DFT results

ordered Ta₀.₅Nb₀.₅Sb in Imm2, orthorhombic, biaxially strained by -0.8% in the (100) plane; DFT (PBEsol); cell volume per atom: 20.5 Å^3/atom
diamond cubic Si in Fd-3m, at 3 GPa; DFT (PBE); cell volume per atom: 19.8 Å^3/atom [measured: Si (Fd-3m) at ambient pressure: volume 20.02 Å³/atom (diffraction)]